DFT results

Q: What does HISS give for Fe2Pb2OS2F2 (space group No. 139) (under an applied pressure of 2 GPa)?
A: The net spin moment is 0.89 Bohr magnetons per atom.

Task: estimate the SOGGA result for MnPtNi2 (space group C2/m).
Answer: net spin moment 1.14 Bohr magnetons per atom

Q: What does HSE06 hybrid DFT give for Co2Al3 (space group I4/mmm)?
A: The net spin moment is 0.25 Bohr magnetons per atom.

Task: estimate the DFT-LDA result for Cu2Sb-type manganese aluminum germanide (biaxially strained by -2% in the (110) plane).
Answer: net spin moment 0.57 Bohr magnetons per atom
As measured, MnAlGe (P4/nmm) has a net moment of 0.567 μB/atom (extrapolated to 0 K, by magnetisation measurements, on a single crystal).

Task: estimate the HSE03 result for PtMn2Ge (space group No. 123).
Answer: net spin moment 2.14 Bohr magnetons per atom

Task: estimate the MVS result for VZrO4 (space group No. 7).
Answer: net spin moment 0.17 Bohr magnetons per atom

Q: What does HISS give for NbTiY2Ge2 (space group No. 115)?
A: The net spin moment is 0.16 Bohr magnetons per atom.

Q: What does AM05+SOC give for B19 AuTi (space group No. 51) (-3% (100) biaxial strain, out-of-plane dimension fixed)?
A: The net spin moment is 0.22 Bohr magnetons per atom.

Task: estimate the r2SCAN meta-GGA result for Ni2Pt3Ru (space group No. 156).
Answer: net spin moment 0.42 Bohr magnetons per atom

Task: estimate the DFT-LDA result for Ni4Mn3Co (space group No. 123) ([110] axis strained uniaxially by +0.8%) (remark: not the ground state).
Answer: net spin moment 0.86 Bohr magnetons per atom

Task: estimate the r²SCAN+rVV10 result for Co2VTiP2 (space group No. 115).
Answer: net spin moment 0.17 Bohr magnetons per atom

Q: What does r2SCAN meta-GGA give for Pt2MnMg (space group No. 47) (under an applied pressure of 1.5 GPa)?
A: The net spin moment is 0.00 Bohr magnetons per atom.